Calculated properties

Compound; Symmetry; Case; Method; Remark; Result; observed
(010)-oriented CoPtGeSi surface; Pmc21; 6.0-Å-thick slab; r²SCAN+rVV10; -; work function Φ 4.7 eV; -
(11-20)-oriented CdHgSeTe surface; P3m1; 4.6-Å-thick slab; LDA; -; EA 4.1 eV; -
copper chromium sulfide (CuCrS2); R3m; -; GGA-PBEsol; -; largest local spin magnetic moment μ_spin 2.598 Bohr magnetons; ordered moment 2.37 μB (for Cr, by neutron diffraction)
In2Al8P5SbAs4; Cm; -; GGA-PBE; -; electron effective mass 0.35 m0; -
(100)-oriented intermetallic VCo3 surface; I4/mmm; 6.9-Å-thick slab; GGA-PBEsol; doubtful; total magnetic moment per atom 0.6 Bohr magnetons per atom; -
titanium ruthenium oxide (TiRuO4); P-421m; (100) facet, 4.7-Å-thick slab; MACE-MPA-0 (machine-learned potential); -; E_surf 0.9 J/m²; -
zinc-blende CdSe; F-43m; In incorporated on the Cd sublattice (In_{Cd}), 1 out of 16; HSE; doubtful; "calculated widest band gap in the vicinity of the Fermi level 1.113 eV; total spin moment m_s of the cell 0.999 Bohr magnetons"; undoped CdSe (zincblende, F-43m): band gap 1.7 eV (300 K)
hafnium manganese arsenide (HfMn5As4); Cm; -; GGA-PBE; -; total magnetic moment per atom 1.1 Bohr magnetons per atom; -